r2SCAN+D3(BJ) gives cinnabar-type HgSe [P3221] (remark: doubtful: two programs disagree under rev-vdW-DF2) a calculated bandgap of 1.04 eV. In the lab, HgSe (F-43m) shows a band gap of 0.0 eV (zero-gap material).

HSE06+D3 gives C16H8F6O6S2 [P-1, triclinic] (P = 1.5 GPa) a calculated bandgap of 2.59 eV.

LDA gives Cd1 K1 S4 Sn1 Tl1 [I222, orthorhombic] a calculated bandgap of 2.34 eV.

PBEsol predicts that Pt2 Rh1 Ru5 [P3m1, trigonal] (under uniaxial strain of +2.25% in the [11-20] direction) has a calculated bandgap of 0.00 eV.

HSE06 predicts that Pt4 Te1 [P-42_1c, tetragonal] (at the lattice parameters of Pt4Se) has a calculated bandgap of 0.00 eV.

MGGAC gives urea (CH4N2O) [P-421m] (at 2 GPa) a calculated bandgap of 6.26 eV. In experiments on CH4N2O (P-421m) at ambient pressure, the optical gap is 6.18 eV (optical data).

r2SCAN+D3(BJ)-ATM+SOC predicts that TiSn3SSe7 [P3m1] has a calculated bandgap of 0.19 eV.

GW (G0W0@LDA) gives rhombohedral KNbO3 [R3m, rhombohedral] a calculated bandgap of 3.59 eV.

HSE06 predicts that Al2 Ge1 In2 Mg1 Te8 [Cm, monoclinic] has a calculated bandgap of 0.00 eV.

HSE06 predicts that Ga2 N7 Sc3 Y2 [I4mm, tetragonal] has a calculated bandgap of 1.05 eV.

HSE06 gives Ta2MoWCo8 [P-4m2] a calculated bandgap of 0.00 eV.

HSE06 gives Ba1 Ca1 Mn1 O4 [I4mm, tetragonal] (uniaxial ε_[001] = +1.5%, ε_⊥ = 0) a calculated bandgap of 2.16 eV.

GW (G0W0@r2SCAN) gives C7H7NO3S [P-1] (at 6 GPa) a calculated bandgap of 3.61 eV.

r²SCAN gives Ni3 Pt3 Zn2 [Pmmm, orthorhombic] a calculated bandgap of 0.00 eV.

LDA (VWN) gives In1 Se1 Tl1 [C2/m, monoclinic] ((001) plane strained biaxially by +1.5%) a calculated bandgap of 0.00 eV.

LDA gives C12H12Cl4CuN2 [P-1, triclinic] a calculated bandgap of 0.31 eV.

WC gives Li1 Mn1 Ni2 [Fm-3m, cubic] (at the lattice parameters of MnPd2Li) a calculated bandgap of 0.00 eV.

HSE06 gives Li2GaAlO4 [Pmn21] a calculated bandgap of 5.69 eV.

HSE06 predicts that As1 Ba1 Bi1 Mg2 [P3m1, trigonal] (Cm ordering, 50% unlike pairs) has a calculated bandgap of 1.12 eV.

HSE06 gives La3Ni2N6 [I4/mmm] (on the lattice of La3Ni2O6) a calculated bandgap of 0.00 eV.

HSE06 predicts that Ag2TiS3 [Cmc21] has a calculated bandgap of 1.50 eV.

PBEsol gives Au2Sn2Te3 [P21/c] (on the lattice of Ag2Sn2Te3) a calculated bandgap of 0.00 eV.

LAK gives Y6Sc2CN [P4/mmm] (on the lattice of Y6Ga2CN) a calculated bandgap of 0.00 eV.

evGW@r2SCAN predicts that beta-Li3PO4 [Pmn21] (-3% uniaxial strain along [100]) has a calculated bandgap of 10.25 eV. In experiments on unstrained Li3PO4 (Pnma), the optical gap is 8.16 eV (single crystal, 293 K, optical absorption edge at K = 100 cm-1).